DFT results

BOF (Amm2, no. 38)
functional: HSE06
computed minimum direct band gap: 8.99 eV

Ca2C3 (Cmce, no. 64)
functional: r2SCAN
computed minimum direct band gap: 1.50 eV

Cs2NSe6 (P-1, no. 2)
functional: HSE06
computed minimum direct band gap: 1.81 eV

CoGe(BO3)2 (R-3, no. 148)
functional: PBE+U
computed minimum direct band gap: 3.35 eV

BeF2 (I-4m2, no. 119)
functional: HSE06
computed minimum direct band gap: 10.11 eV

Ag2SiP2 (I-42d)
functional: HSEsol
computed minimum direct band gap: 0.42 eV
crystallographic density D_x: 5.68 g/cc
energy relative to competing phases: -15 meV/atom

CaSnS2 (I41/amd)
functional: vdW-DF-cx
computed minimum direct band gap: 0.70 eV

HoLuS3 (R3c, no. 161)
functional: HSE06
remark: 4f levels left out
computed minimum direct band gap: 3.65 eV

K3Li(NO3)4 (R3, no. 146)
functional: r2SCANh
computed minimum direct band gap: 4.89 eV
crystallographic density D_x: 1.96 g/cc
energy relative to competing phases: 36 meV/atom

B3SeS4 (P1, no. 1)
functional: HSE06+D3
computed minimum direct band gap: 2.25 eV
crystallographic density D_x: 2.42 g/cc
energy relative to competing phases: 27 meV/atom

K2OsO4 (P-62m, no. 189)
functional: HSE06
computed minimum direct band gap: 2.55 eV
crystallographic density D_x: 4.82 g/cc

CsNaLa2O4 (Pm, no. 6)
functional: HSE06
computed minimum direct band gap: 4.29 eV

RbAl2F7 (P4/mmm, no. 123)
functional: r2SCAN
computed minimum direct band gap: 6.82 eV

CrRuF7 (P-1)
functional: r2SCAN+U
computed minimum direct band gap: 0.80 eV

HfSe3 (P21/m)
functional: HSE06
computed minimum direct band gap: 1.30 eV

CsAlTe2 (C2, no. 5), spin-unpolarized
functional: PBE
computed minimum direct band gap: 1.79 eV

Cs2NaBr3 (Pmmm, no. 47)
functional: r2SCAN+rVV10
computed minimum direct band gap: 4.09 eV

Tl2HgSiS4 (I-42m)
functional: HSE06
computed minimum direct band gap: 1.71 eV
bandgap calculated with spin–orbit coupling (SOC): 1.48 eV

CuGaI4 (P-42c)
functional: HSE06
computed minimum direct band gap: 2.04 eV

CuPt-ordered Ga2AsP
functional: HSE06
computed minimum direct band gap: 1.92 eV
observed: GaP0.5As0.5 (alloy, F-43m): smallest direct gap 2.04 eV (polycrystal, 1e+17 carriers per cm³, 300 K, electroreflectance)

YAgS2 (R-3m, no. 166)
functional: HSE06
computed minimum direct band gap: 3.27 eV

Li2SnN2 (P-3m1, no. 164)
functional: HSE06
computed minimum direct band gap: 3.44 eV

Cs2SnI4 (I4/mmm, no. 139)
functional: HSE06
computed minimum direct band gap: 1.17 eV

Sr2LuSbO6 (I4/m, no. 87)
functional: r2SCANh
computed minimum direct band gap: 5.60 eV
crystallographic density D_x: 6.91 g/cc
observed: Sr2LuSbO6 (cubic, Fm-3m): density 6.9 g/cm³

NaCuSnSe2 (P4/nmm, no. 129)
functional: HSE06
computed minimum direct band gap: 0.68 eV
crystallographic density D_x: 5.31 g/cc
energy relative to competing phases: 37 meV/atom

PbReO3 (Pm-3m, no. 221)
functional: r2SCAN
computed minimum direct band gap: 0.54 eV

KCaAs (F-43m, no. 216)
functional: HSE06
computed minimum direct band gap: 2.17 eV
crystallographic density D_x: 2.58 g/cc
energy relative to competing phases: 169 meV/atom

UOI (P4/nmm, no. 129)
functional: HSE06
computed minimum direct band gap: 2.34 eV

NaAg(OH)2 (C2/m, no. 12)
functional: HSE06
computed minimum direct band gap: 4.18 eV
crystallographic density D_x: 4.00 g/cc

rhombohedral YOCl
functional: HSE06
computed minimum direct band gap: 6.30 eV

Cu3Ni4O7 (R3, no. 146)
functional: r2SCAN
computed minimum direct band gap: 0.51 eV

vacancy-ordered double perovskite Cs2PtBr6 (Fm-3m, no. 225)
functional: HSE06
computed minimum direct band gap: 2.28 eV
observed: optical gap 1.88 eV (powder)